DFT results

crystal & space group & functional & result & expt. \\
\hline
La3MgAlSe7 & P63 & HSE & calculated direct band gap 3.16 eV; calculated band gap including spin-orbit coupling 2.73 eV; calculated direct band gap with SOC 3.04 eV & - \\
Ti2Mn2LaSr3O12 & P1, No. 1 & r2SCAN+U & elastic stiffness C45 2.1 GPa; elastic stiffness C46 2.7 GPa; elastic stiffness C56 1.2 GPa & - \\
MnZr3Sc3As2 & P-62m, No. 189 & r²SCAN & mean interband ε″ (800–2500 nm) 38 & - \\
C9H8O2S & P21, No. 4 & r2SCAN+rVV10 & cell volume per atom 10.0 Å³/atom & volume = 10.95 Å³/atom (293 K, diffraction) \\